DFT results

crystal & space group & system & functional & remark & result & observed \\
\hline
SiSn & I$\bar{4}$ & - & LMBJ & - & directionally averaged hole effective mass (harmonic mean) 0.150 m_0 & - \\
scheelite LuNbO4 & I41/a & - & r2SCAN meta-GGA & - & directionally averaged hole effective mass (harmonic mean) 2.060 m_0 & - \\
Li$_{2}$Al$_{2}$SeS$_{3}$ & P1 & ordering with P1 symmetry, 58% of pairs unlike & DFT (PBEsol) & doubtful: it relaxed to a cell whose proportions differ from the given one's by over 8% & directionally averaged hole effective mass (harmonic mean) 0.895 m_0; energy relative to the C2 ordering 76.49 meV/atom & - \\
CsNa2Bi & R-3m & - & rMGGAC & - & directionally averaged hole effective mass (harmonic mean) 0.316 m_0 & - \\
C17H22O5S & P1 & at 3 GPa & optB86b-vdW & doubtful & directionally averaged hole effective mass (harmonic mean) 3.669 m_0 & - \\
CuGa$_{2}$PS$_{2}$ & I$\bar{4}$m2 & - & TM & - & directionally averaged hole effective mass (harmonic mean) 0.365 m_0 & - \\
Sr4SSe3 & P4/mmm & - & r2SCAN-L & - & directionally averaged hole effective mass (harmonic mean) 0.518 m_0 & - \\
MgCd$_{3}$Hg$_{2}$Te$_{6}$ & C2 & - & DFT (PBEsol) & - & directionally averaged hole effective mass (harmonic mean) 0.108 m_0 & - \\
Cs2InBiI6 & R3 & +2.25% shear strain between [1-100] and [0001] & optB88-vdW & doubtful: the cells may differ in a second way, such as a distortion that only some of them made, so their differences needn't come from the stated change & directionally averaged hole effective mass (harmonic mean) 0.074 m_0 & - \\
Al$_{5}$Ga$_{3}$N$_{8}$ & C222 & -1.5% [100] uniaxial strain & mBJ & doubtful & directionally averaged hole effective mass (harmonic mean) 0.609 m_0 & - \\
indium telluride chloride & C2/m & - & DFT-LDA & doubtful: the cells may differ in a second way, such as a distortion that only some of them made, so their differences needn't come from the stated change & directionally averaged hole effective mass (harmonic mean) 0.738 m_0 & - \\
3R-molybdenum(IV) selenide & - & +1% [0001] uniaxial strain & r2SCAN+D3(BJ) & - & directionally averaged hole effective mass (harmonic mean) 0.929 m_0; strain-induced change in total energy 0.175 meV/atom; stress along the uniaxial loading direction (positive for tension) 0.431 GPa & MoSe2 (P63/mmc): hole mass = 0.6 m_e (monolayer, 80 K, micro-ARPES) \\
disodium selenide & Pn$\bar{3}$m & - & AM05 & doubtful & directionally averaged hole effective mass (harmonic mean) 1.144 m_0 & - \\
HgMgSeTe & Pmn2$_{1}$ & - & LMBJ & - & directionally averaged hole effective mass (harmonic mean) 0.492 m_0 & - \\
PdZnC$_{4}$N$_{4}$ & P4$_{2}$/mcm & pressure: 3 GPa & SCAN+rVV10 & - & directionally averaged hole effective mass (harmonic mean) 5.939 m_0 & - \\
C$_{6}$F$_{4}$Br$_{2}$ & P2$_{1}$/c & in the unit cell of C$_{6}$F$_{4}$I$_{2}$ & r2SCAN+D3(BJ) & - & directionally averaged hole effective mass (harmonic mean) 2.905 m_0 & - \\
C$_{26}$H$_{34}$N$_{4}$ & P$\bar{1}$ & pressure: 2 GPa & r2SCAN+rVV10 & - & directionally averaged hole effective mass (harmonic mean) 1.380 m_0 & - \\
RbK₂Cu₃P₂ & R3̄m, no. 166 & ε_[112̄0] = +1.5%, uniaxial & HSE06 hybrid DFT & doubtful & directionally averaged hole effective mass (harmonic mean) 0.879 m_0 & - \\
Mg3HgZn3S7 & R3m & - & DFT (PBEsol) & - & directionally averaged hole effective mass (harmonic mean) 0.508 m_0 & - \\
carbon dioxide phase III & - & pressure: 2 GPa & r2SCAN+D3(BJ) & - & directionally averaged hole effective mass (harmonic mean) 2.383 m_0 & - \\
stibnite diantimony trisulfide & Pnma & under +1.5% shear between [001] and [010] & rev-vdW-DF2 & - & directionally averaged hole effective mass (harmonic mean) 0.908 m_0; strain-induced change in total energy 0.535 meV/atom; τ 0.476 GPa & - \\
C$_{8}$H$_{12}$P$_{4}$ & P$\bar{1}$ & pressure: 1.5 GPa & r2SCAN+D3(BJ) & - & directionally averaged hole effective mass (harmonic mean) 1.191 m_0 & - \\
HfAl$_{2}$F$_{8}$ & C2/m & +1% biaxial strain parallel to (010) & DFT (PBEsol) & - & directionally averaged hole effective mass (harmonic mean) 1.851 m_0; strain-induced change in total energy 0.960 meV/atom; mean biaxial stress (tension positive) 1.556 GPa & - \\
AgAuCdSiSe4 & I-4 & - & HSE06 hybrid DFT & doubtful & directionally averaged hole effective mass (harmonic mean) 0.278 m_0 & - \\
CsLiZrF$_{6}$ & P312 & +1.5% biaxial strain parallel to (0001) & vdW-DF-cx & - & directionally averaged hole effective mass (harmonic mean) 2.815 m_0 & - \\
In$_{2}$AlP$_{2}$As & P3m1 & -0.8% biaxial strain parallel to (0001) & DFT (PBEsol) & - & directionally averaged hole effective mass (harmonic mean) 0.152 m_0; strain-induced change in total energy 1.438 meV/atom; mean biaxial stress (tension positive) -1.162 GPa & - \\
MgLa$_{2}$SiO$_{6}$ & R$\bar{3}$ & (0001) plane strained biaxially by -3.6%, remaining dimensions unchanged & HSE06 hybrid DFT & doubtful & directionally averaged hole effective mass (harmonic mean) 1.702 m_0 & - \\
CaZnO2 & Pmmn & - & r2SCAN meta-GGA & doubtful & directionally averaged hole effective mass (harmonic mean) 0.890 m_0 & - \\
RbLiMoO4 & P31c & - & DFT (PBEsol) & doubtful & directionally averaged hole effective mass (harmonic mean) 3.659 m_0 & - \\
Mg2CdZnS4 & P3m1 & +2.4% biaxial strain in the (0001) plane & DFT-LDA & - & directionally averaged hole effective mass (harmonic mean) 0.676 m_0 & - \\
MgTa2O6 & P42/mnm & -1.5% biaxial strain in the (001) plane & r2SCAN meta-GGA & - & directionally averaged hole effective mass (harmonic mean) 1.831 m_0; strain-induced change in total energy 5.856 meV/atom; mean biaxial stress (tension positive) -5.574 GPa & - \\
BaSr$_{2}$Ti$_{3}$O$_{9}$ & P$\bar{3}$m1 & (0001) plane strained biaxially by +2.4%, remaining dimensions unchanged & mBJ & - & directionally averaged hole effective mass (harmonic mean) 1.500 m_0 & - \\